Calculated properties

[r²SCAN+rVV10] ThCu₂Sb₂ (thorium copper antimonide) (P-3m1): net magnetic moment μ = 0.00 μB per atom
[r2SCAN] Tb₃Cu₄Si₄ (terbium copper silicide) (Immm): average volume per atom = 16.8 Å^3/atom [experiment: volume 16.72 Å³/atom (diffraction)]